Calculated properties

According to PBEsol, Mg₄Co₂NiZn [R3̄m] has a transverse speed of sound in a polycrystal of 2.277 km/s and an elastic Debye temperature of 316.2 K.
According to HSE06+D3(BJ), alpha-SeO₂ (shear strain of +6.75% between the [110] and [001] directions) has a theoretical band gap of 5.0 eV.
At the LDA (VWN) level, Au7Mn2 [P-31m] (remark: not the ground state) shows a density of states within about 0.2 eV of the Fermi level of 0.487 states/eV per atom, a spin polarisation near the Fermi level of -38.60 % and a largest spin moment on one atom of 3.908 μB.
According to PBEsol, SrB₆ [Pm3̄m] (uniaxial strain ∥ [110]: -0.75%) has a lowest optical phonon at the zone centre (negative if imaginary) of 155.8 cm⁻¹.
According to HSE06, Ca₃NiN₂O [P4/mmm] (remark: not the ground state) has a theoretical band gap of 2.0 eV.
At the mBEEF level, LaY2B6 [R-3m] (+3% biaxial strain in the (0001) plane, other dimensions held) (remark: doubtful) shows an energy relative to the unstrained cell of 17.90 meV/atom.
At the LAK level, ordered Ga₀.₇₅Al₀.₂₅Sb [Cm] shows a formation energy of -0.3 eV/atom.
At the MACE-MPA-0 (machine-learned potential) level, VPt₇Ge₂ [I4/mmm] (remark: without LO-TO splitting) shows a highest zone-center phonon frequency of 235 cm-1.
At the LDA level, Rb₂Pt₃S₄ [Fmmm] (-1% equibiaxial strain in (001)) shows a mean electron effective mass of 0.78 m_e.
According to HISS, CaSiSe₃ [Pm3̄m] has a lowest optical phonon at the zone centre (negative if imaginary) of -151.5 cm⁻¹.
At the WC level, Cr₂Cu₃Ge [P6₃/mmc] (remark: not the ground state) shows a net magnetic moment of 1.2 μB/atom.
At the HSE06 level, Nb2Sn3Te10 [P-3m1] (remark: doubtful: it includes the strain energy of another functional's geometry) shows a formation energy of -0.2 eV/atom.
At the r2SCAN level, Au₂Pb₃ [P6₃/mmc] (+1% equibiaxial strain in (0001)) shows a density of states within about 0.2 eV of the Fermi level of 0.491 states/eV per atom, an energy relative to the unstrained cell of 0.715 meV/atom and a mean in-plane stress, positive in tension of 0.355 GPa.
At the PBEsol level, Tl₂Te [P3̄m1] (remark: doubtful: it relaxed to a cell whose proportions differ from the given one's by over 8%) shows a volume of 34 Å³/atom. Experimentally, Tl2Te (C2/c) has a volume of 32.68 Å³/atom (293 K, diffraction).
At the r2SCAN level, Ga₃AlNSb₃ [Pmm2] shows a volume of 23 Å³/atom.
At the HSE06 level, Pt₇Cu [Fm3̄m] (uniaxial strain ∥ [111]: +1%) shows a theoretical band gap of 0.0 eV.